First-principles data

VSnS2Se2 in P3m1
functional: PBE+D3(BJ)
density: 5.144 g/cm³
mean distance to the nearest neighbour: 2.520 Å
lattice constant a: 3.553 Å
lattice constant c: 11.56 Å
mean distance from the V site to its 6 nearest neighbours: 2.477 Å

vacancy-ordered double perovskite K2TiCl6 in Fm-3m
functional: PBEsol
volume: 25.5 Å³ per atom
experiment: volume = 26.08 Å³/atom (diffraction)